| compound | symmetry | theory | volume [Å³ per atom] | measured |
|---|---|---|---|---|
| Br8Rb2Sn3 | C2/m | r²SCAN+rVV10 | 38.3 | - |
| O32PbPt7S8 | P-1 | HSE06 | 15.6 | - |
| Ba4OSb2 | I4mm | r²SCAN+rVV10 | 36.0 | Ba4OSb2 (I4/mmm): volume 33.55 Å³/atom (diffraction) |
| Al2Ge2O7 | C2/c | PBEsol | 11.6 | volume 11.39 Å³/atom (diffraction) |
| Ir5LaSi2 | Immm | r²SCAN | 16.2 | - |
| TaNb4C5 | Immm | r²SCAN | 11.2 | - |
| La6O2Sn3 | Cmmm | r²SCAN | 30.6 | - |
| NiAs-type iron monoantimonide | P6_3/mmc | r²SCAN | 18.5 | - |
| SrSi2 (strontium disilicide) | P-3m1 | r²SCAN+rVV10 | 23.2 | SrSi2 (P4332): volume 23.04 Å³/atom (diffraction) |
| Ba2S3 | I4_1md | r²SCAN+rVV10 | 28.5 | - |
| NaZnAs | P4/nmm | r²SCAN | 20.1 | - |
| S3SbTl3 | R3m | r²SCAN | 29.0 | - |